Compound & Symmetry & System & Method & Remark & Result & measured \\
\hline
monoclinic Au$_{3}$Ga$_{2}$Bi$_{2}$ & C2/m & - & r²SCAN & - & reflectance (λ = 450 nm) 63 %; reflectance (λ = 550 nm) 63 %; reflectance (λ = 633 nm) 67 %; reflectance (λ = 650 nm) 67 % & - \\
ScIr2Ga & P4/mmm & - & r²SCAN & - & reflectance (λ = 450 nm) 51 %; reflectance (λ = 550 nm) 50 %; reflectance (λ = 633 nm) 52 %; reflectance (λ = 650 nm) 51 % & - \\
trigonal AcGaAlH & P3m1 & - & HSE06 & - & calculated minimum vertical gap between the valence and conduction bands 1.02 eV; calculated SOC-corrected band gap 0.20 eV; calculated min. direct gap (incl. SOC) 0.95 eV & - \\
rhombohedral Li$_{3}$LuS$_{3}$ & R$\bar{3}$ & - & r²SCAN & - & energy above the hull (EAH) 29 meV/atom; cohesive energy 4.37 eV atom⁻¹; ρ 3.72 g/cm3 & - \\
Ti6V2Mo & P-1 & - & r²SCAN & - & bulk modulus 119 GPa & - \\
monoclinic C$_{8}$H$_{4}$N$_{2}$O$_{2}$ & P2$_{1}$/c & - & r2SCAN+rVV10 & - & volume 10 Å³/atom & volume = 10.21 Å³/atom (173 K, diffraction) \\
monoclinic FeV$_{2}$O$_{6}$ & C2/m & - & r2SCAN+U & - & bulk modulus 55 GPa & - \\
hexagonal La$_{3}$IrPt$_{2}$Zn$_{3}$ & P$\bar{6}$2m & 193Ir Mössbauer resonance & r²SCAN & - & iridium isomer shift referenced to metallic iridium 1.07 mm/s & - \\
trigonal CsPmCr$_{2}$O$_{8}$ & P$\bar{3}$m1 & - & r2SCAN shifted to the HSE06 gap & 4f levels left out & optical absorption edge at 1 μm⁻¹ (direct transitions only) 4.17 eV; calculated excess of the optical onset over the energy gap 0.11 eV; optical absorption edge at 10 μm⁻¹ (direct transitions only) 4.24 eV; optical absorption coefficient for vertical transitions at a wavelength of 589 nm 0.00 per μm; theoretical maximum power conversion efficiency of a 0.5 μm thick solar cell from direct absorption 0.0 % & - \\
monoclinic SiSe$_{2}$ & P2$_{1}$/c & - & r2SCAN+rVV10 & - & E$_{f}$ -0.5 eV atom⁻¹ & SiSe2 (Ibam): formation enthalpy = -180 kJ/mol (298 K, thermochemical tables) \\
rhombohedral CsLi$_{2}$SbI$_{6}$ & R$\bar{3}$ & - & r2SCAN+rVV10 & - & VB1–VB2 splitting 0.35 eV & - \\
alpha-UOF$_{4}$ & - & - & r²SCAN & - & VB1–VB2 splitting 0.00 eV & - \\